Crystal  Case  expt.  Functional  K0 [GPa]
rock-salt PbSe  at 6 GPa  PbSe (Fm-3m) at ambient pressure: bulk modulus = 54.1 GPa  GGA-PBE  72